Computed values

[vdW-DF2] α-quartz O₂Si, at p = 3 GPa: cell volume per atom = 12.3 A^3/atom; vs experiment: O2Si (P3121) at ambient pressure: volume = 12.58 Å³/atom (diffraction)
[r²SCAN+D3(BJ)] Cu₂LuO₄Sc (P-3m1, No. 164) (remark: without LO-TO splitting): highest-frequency Γ mode without LO–TO splitting = 753 1/cm